Simulation summary

According to HISS, orthorhombic RuAl2 [Fddd] (uniaxially strained by +1.5% along [010]) has a calculated Eg (direct) of 1.890 eV, an energy difference ΔE with respect to the unstrained lattice of 3.114 meV per atom and a uniaxial stress (tension positive) of 4.864 GPa.

According to RS-DDH, half-Heusler ZrRhBi (biaxially strained by -2% in the (001) plane) has a calculated Eg (direct) of 1.540 eV.

Experiment gives In0.75Al0.25P (alloy, P63mc) a band gap of 2.05 eV (nanostructure, 300 K, cathodoluminescence). At the M06-SX level, orthorhombic ordered In0.75Al0.25P [Pmm2] (using the In3AlAs4 cell parameters) shows a calculated Eg (direct) of 1.306 eV.

At the r2SCAN+rVV10 level, BeZn7S5Se3 [P3m1] shows a calculated Eg (direct) of 2.231 eV.

At the DD-r2SCANH level, rhombohedral FrKI2 [R-3m] (biaxially strained by -3% in the (0001) plane) shows a calculated Eg (direct) of 6.103 eV.

According to DD-RSH-CAM, Li2SrSiO4 [I-42m] has a calculated Eg (direct) of 9.469 eV.

According to GW (G0W0@r2SCAN), tetragonal CsKRb2Mg4P4 [I4mm] has a calculated Eg (direct) of 2.733 eV.

According to HSE06, tetragonal NaTl2NbSe4 [I-42m] has a calculated Eg (direct) of 2.465 eV.

According to HSE06, Ga2AlNP2 [I-4m2] (+3% uniaxial strain along [001], other dimensions held) has a calculated Eg (direct) of 1.303 eV.

At the HSE06 level, orthorhombic CaN6 [Fddd] shows a calculated Eg (direct) of 4.779 eV.

According to HSE12, monoclinic CsKH4N2 [Pm] has a calculated Eg (direct) of 3.657 eV.

At the HSE06+D3(BJ) level, Ga2Se2S [Cm] (-3% biaxial strain in the (100) plane) shows a calculated Eg (direct) of 2.154 eV, an energy difference ΔE with respect to the unstrained lattice of 20.52 meV per atom and a mean in-plane stress σ∥ (positive = tensile) of -5.306 GPa.

At the r2SCAN+D3(BJ) level, cubic Na3AgI3Br [Pm-3m] shows a calculated Eg (direct) of 2.598 eV.

At the LAK level, orthorhombic ordered Mg0.5Zn0.5S [Pmc21] shows a calculated Eg (direct) of 3.762 eV.

According to LDA, rhombohedral PbSnS2 [R3m] has a calculated Eg (direct) of 0.867 eV.

At the r2SCAN+D4 level, tetragonal CdAs2 (cadmium diarsenide) [I4122] (-2.25% strain along the [110] axis, no transverse cell relaxation) shows a calculated Eg (direct) of 1.174 eV.

Experiment gives BiNbO4 (P-1) an optical gap of 3.36 eV (at an unstated temperature, by diffuse reflectance, on a polycrystal). According to evGW0@r2SCAN, monoclinic BiNbO4 (bismuth niobate) [P2/c] has a calculated Eg (direct) of 3.472 eV.

At the HSE06 level, tetragonal Na2GeMoN4 [I-4] (uniaxially strained by +1.6% along [001]) shows a calculated Eg (direct) of 3.043 eV.

According to optB88-vdW, rhombohedral BeZn4SSe4 [R3m] has a calculated Eg (direct) of 1.571 eV.

At the TASK level, monoclinic PtCl3I [C2/m] (biaxially strained by -1.2% in the (001) plane) shows a calculated Eg (direct) of 0.924 eV.

According to HSE06, tetragonal Tl2ZrBr5I [I4mm] has a calculated Eg (direct) of 3.377 eV.

At the rSCAN level, cubic NaCsTe [F-43m] shows a calculated Eg (direct) of 2.217 eV.

According to DD-r2SCANH, trigonal Sn3ZrSe8 [P-3m1] has a calculated Eg (direct) of 1.711 eV.

According to GGA-PBEsol, orthorhombic Al5Sb3Te3 [Pmm2] has a calculated Eg (direct) of 0.821 eV.

According to r²SCAN, trigonal TlScCdF6 [P312] (using the CsScCdF6 cell parameters) has a calculated Eg (direct) of 5.448 eV.

According to PBE0, tetragonal ordered Ge0.5Si0.5O2 [I41md] (uniaxially strained by -1% along [110]) has a calculated Eg (direct) of 6.051 eV.

According to HSE06, rhombohedral Ca3W2O9 [R-3m] has a calculated Eg (direct) of 3.886 eV.

According to HISS+SOC, orthorhombic Rb2TlI3 [Immm] (biaxially strained by -1.5% in the (001) plane) has a calculated Eg (direct) of 3.767 eV, an energy difference ΔE with respect to the unstrained lattice of 1.444 meV per atom and a mean in-plane stress σ∥ (positive = tensile) of -0.329 GPa.

At the LAK level, β-tellurium trioxide (biaxially strained by +2.4% in the (0001) plane) shows a calculated Eg (direct) of 1.936 eV.

At the TPSS level, thortveitite-type scandium pyrogermanate (biaxially strained by -1.5% in the (100) plane) shows a calculated Eg (direct) of 4.835 eV.

At the optB88-vdW level, monoclinic MgNbVO2F8 [Cm] shows a calculated Eg (direct) of 2.756 eV.

According to LDA, hexagonal LuCuO2 [P63/mmc] has a calculated Eg (direct) of 2.566 eV.